crystal & space group & system & theory & remark & result & experiment \\
\hline
monoclinic BiSbTe3 & No. 10 & - & PBE+D3 & - & calculated gap between filled and empty levels 0.064 eV & - \\
trigonal ordered SnS1.5Se0.5 & No. 156 & neutral S self-interstitial (S_{i}), cell size N_atoms = 36 & PBE0@PBE & - & calculated widest gap near the Fermi level 1.713 eV; calculated gap between filled and empty levels 1.713 eV & - \\
CsCl-type ScRu & - & - & PET-MAD-S 1.6 (machine-learned potential) & - & formation energy -0.6 eV/atom & formation enthalpy = -89 kJ/mol (powder, direct synthesis calorimetry) \\
hexagonal Re2C & No. 194 & neutral missing Re atom (VRe), in the carbon-rich limit, using a cell of 24 atoms & PET-OMAD-S (machine-learned potential) & - & formation energy 4.5 eV & - \\
trigonal PtSeTe & No. 156 & - & GGA-PBE & doubtful: it includes the strain energy of another functional's geometry & formation energy -0.3 eV/atom & - \\
trigonal TiMoS3Se & No. 156 & neutral missing Ti atom (VTi), cell size N_atoms = 24 & PBE+D3(BJ) & doubtful & density of states within about 0.4 eV of the Fermi level 0.139 states/eV per atom & - \\
monoclinic SrAl4O7 & No. 15 & neutral missing Al atom (VAl) (site 2 of 2), 24-atom simulation cell, with respect to the elemental phases & GGA-PBEsol & - & formation energy 13.1 eV & - \\
rhombohedral CdHgSTe & No. 160 & Cl substitutional on Te (ClTe), 1/7 substitution & rev-vdW-DF2 & doubtful: it includes the strain energy of another functional's geometry & substitution energy -1.2 eV & - \\